[DFT-r2SCAN] Ga3YN4 in Pmm2, #25 (remark: without LO-TO splitting): highest optical phonon frequency at Γ = 696 1/cm
[DFT-r2SCAN] B19 TiPt in Pmma, -2% biaxial strain in the (001) plane: cell parameter a = 4.510 Å, b lattice parameter = 2.705 Å, lattice parameter c = 4.929 Å, mass per unit volume = 13.42 g/cm^3, mean NN distance = 2.694 Å, shortest Ti–neighbor distance in the first coordination shell = 2.694 Å [observed: TiPt (Pmma): a = 4.59 Å (powder, X-ray diffraction, on the paper's own axes)]
[DFT-HSE06] ZnCd3S2Se2 in R3m, #160: calculated energy gap = 1.74 eV
[DFT-PBEsol] thortveitite (Sc2Si2O7) in C2/m: calculated lowest direct band-gap energy E_dir = 4.595 eV
[SevenNet-l3i5 (machine-learned potential)] GaPd2Mg in P4/mmm, #123: bulk modulus B0 = 130 GPa
[DFT-HSE06] HfFe5 in F-43m, at 7.5 GPa: V/N = 13.3 Å3/atom
[MACE-MPA-0 (machine-learned potential)] PtNi2Ge4 in R-3m: bulk modulus B0 = 123 GPa
[SevenNet-0 (machine-learned potential)] Heusler TiCo2Al in Fm-3m, +1.2% biaxial strain in the (001) plane (remark: without LO-TO splitting): highest optical phonon frequency at Γ = 228 1/cm
[DFT-PBEsol] GaRb2H5 in I4mm, #107, on the lattice of Rb2AuH5 (remark: doubtful): static dielectric constant κ = 7.8
[PET-OMat-S (machine-learned potential)] Ca2SnO4 in Pbam: lattice thermal conductivity at room temperature, averaged over x, y and z = 8.185 W m-1 K-1, Tr(κL)/3 at room temperature with zero isotopic mass variance = 8.296 W m-1 K-1
[MACE-MPA-0 (machine-learned potential)] Co2LaB2 in I4/mmm, #139: lowest Γ-point phonon frequency excluding acoustic modes (imaginary reported as negative) = 115.6 1/cm
[MACE-MPA-0+D3(BJ) (machine-learned potential)] Zn5MgSe6 in P3m1, #156: lowest Γ-point phonon frequency excluding acoustic modes (imaginary reported as negative) = 27.99 1/cm
[DFT-PBEsol] CuRbCs4O2Te in P4/mmm, #123, +2.25% shear strain between [110] and [001]: lowest Γ-point phonon frequency excluding acoustic modes (imaginary reported as negative) = 27.13 1/cm
[DFT-r2SCAN] InCuCdMgSe4 in Cm, #8: average nearest-neighbor distance around Mg (CN = 4) = 2.566 Å, average nearest-neighbor distance around Cd (CN = 4) = 2.640 Å
[DFT-HSE06] CdMgSSe in Pmm2, #25, +0.8% biaxial strain in the (010) plane: calculated lowest direct band-gap energy E_dir = 2.651 eV
[r2SCAN+SOC] Ru6Hf2B in Fm-3m, #225: V/N = 14.2 Å3/atom